Calculated properties

vdW-DF3-opt1 run on AuSbTe₂ (space group #65) finished: N(E) within ~0.2 eV of EF = 0.488 states/eV per atom
r2SCAN-L run on cobalt iron tin silicide (Co₈Fe₄SnSi₃) (space group #221) finished: formation enthalpy = -0.24 eV per atom
HSE06 run on Rb4BeAsP (space group Cm) finished: calculated bandgap energy = 1.45 eV
r2SCAN run on CdCaC₂O₆ (space group #148) finished: effective mass of electrons = 0.82 m_0
MACE-MPA-0+D3(BJ) (machine-learned potential) run on In₄Se₅S₃ (space group #8), Cm atomic arrangement with 40% mixed pairs finished: formation enthalpy = -0.44 eV per atom
HSE06 run on SbSeO (space group I4/mmm) finished: calculated direct band gap = 0.632 eV
PBEsol run on barium lanthanum titanium oxide (BaLaTi₂O₅) (space group #123) finished: minimum optical phonon frequency ω_min at the Γ point (imaginary modes negative) = 92.96 cm^-1
HSE06 run on hafnium niobium molybdenum carbide (Hf₂Nb₃MoC₄) (space group #156) (remark: doubtful: it includes the strain energy of another functional's geometry) finished: formation enthalpy = -0.43 eV per atom
PBEsol+DMFT run on V₂CSb (space group #194), +4.5% biaxial strain in (0001), no Poisson relaxation finished: largest screened d-shell local moment in the paramagnetic phase = 0.283 Bohr magnetons, largest equal-time local magnetic moment of any d shell = 1.846 Bohr magnetons, quasiparticle mass enhancement = 1.281
r2SCANh run on AlN (space group Fm-3m), +0.75% uniaxial strain along [001] finished: calculated bandgap energy = 6.17 eV; vs measured: unstrained AlN (hexagonal): band gap = 6.2 eV (300 K, direct)
SevenNet-0 (machine-learned potential) run on Y₂AsBi (space group #123) finished: formation enthalpy = -1.13 eV per atom
HSE06 run on Fe2Se3 (space group R-3), no spin finished: calculated bandgap energy = 0.00 eV
SevenNet-0 (machine-learned potential) run on Mn-Pt-Ni compound Mn₄PtNi₅ (space group #12) finished: atomic volume = 12.5 Å³ per atom
r2SCAN run on beta-quartz SiO₂, [0001] axis strained uniaxially by -1.6% finished: average transverse strain = 0.665 %
PBEsol run on Mn3Si (space group P63/mmc), spins up-up-down finished: a-axis lattice constant = 4.989 Å, unit-cell edge length c = 4.091 Å, calculated density = 7.310 g cm⁻³, mean nearest-neighbour (NN) spacing = 2.417 Å; vs measured: Mn3Si (cubic, Fm-3m): density = 6.6 g/cm³ (theoretical density)
HSE06 run on CdZnCu₄Si₂S₄Se₄ (space group #1), +1% strain along [010], no Poisson relaxation finished: calculated bandgap energy = 1.95 eV
HSE06 run on lanthanum yttrium lutetium oxide (La₂Y₃LuO₉) (space group #156), ε_biax = -0.8% in the (101̄0) plane finished: calculated bandgap energy = 5.52 eV
HSE06 run on Cu4Hg2SiGeS4Se4 (space group P1), -1.6% biaxial strain in the (010) plane finished: largest Hg–ligand distance in the first coordination shell = 2.659 Å, lattice strain perpendicular to the (010) planes = 1.180 %
optPBE-vdW run on tin mercury zinc telluride (SnHg₂ZnTe₄) (space group #160) (remark: doubtful: it includes the strain energy of another functional's geometry) finished: formation enthalpy = -0.12 eV per atom
PBEsol run on Ti3MoAl2 (space group P-3m1), -1.5% uniaxial strain along [0001] (remark: doubtful: the average over energy may be far from the value at the Fermi level itself, and can even change the other way) finished: N(E) within ~0.2 eV of EF = 0.446 states/eV per atom
PBEsol run on Ag₂GeS₃ (space group #9) finished: energy relative to the Imm2 ordering = -15.64 meV per atom
LDA run on niobium tin gold carbide (Nb₈Sn₃AuC₄) (space group #44), at 3 gigapascals finished: N(E) within ~0.4 eV of EF = 0.501 states/eV per atom
PBEsol run on Hg₄PbSeTe₄ (space group #44) (remark: without LO-TO splitting) finished: ω_max(Γ) = 148 cm^-1
vdW-DF run on MoLi₃O₃H₃ (space group #146) finished: calculated direct band gap = 2.853 eV
CHGNet 0.3.0 (machine-learned potential) run on hafnium titanium copper silicide (HfTi₂Cu₄Si₄) (space group #44), +1% biaxial strain in (010), no Poisson relaxation finished: E_strain = 2.916 meV per atom, half-trace of the in-plane stress tensor (compression negative) = 3.203 GPa
BEEF-vdW run on La3Ni2O6 (space group I4/mmm), at 8 GPa finished: atomic volume = 13.4 Å³ per atom; vs measured: La3Ni2O6 (I4/mmm) at ambient pressure: volume = 13.83 Å³/atom (298 K, diffraction)
optB86b-vdW run on Ta-Ir-Cu compound Ta₄IrCu₃ (space group #47), +2.25% strain along [010], no Poisson relaxation finished: N(E) within ~0.2 eV of EF = 0.769 states/eV per atom
PBEsol run on Lu₄CSeS (space group #74), cell parameters taken from Y₄CSeS finished: mean nearest-neighbour (NN) spacing = 2.523 Å, average distance from the Lu site to its first coordination shell = 2.649 Å
PBEsol run on Al₈N₂AsP₃Sb₂ (space group #5) finished: photon energy at which the absorption coefficient reaches 10 μm⁻¹ = 1.908 eV, reflectivity R(λ = 589 nm) = 39.53 %, refractive index at 589 nm = 4.214, extinction coefficient at 589 nm = 0.830, refractive index at 193 nm = 1.363, extinction coefficient at 193 nm = 2.510
BLYP run on In₂Cu₂Ni₂TiHf (space group #82) finished: N(E) within ~0.4 eV of EF = 0.610 states/eV per atom
HSE06 run on Au₂K₂SeS₅ (space group #5) finished: atomic volume = 29.8 Å³ per atom
HSE06+BSE run on C₄H₂₀B₄Cl₂N₂O₆ (space group #2) finished: exciton binding energy (lowest direct state) = 2.471 eV, optical gap (lowest bright exciton) = 3.586 eV, n(589 nm) with excitonic effects = 1.669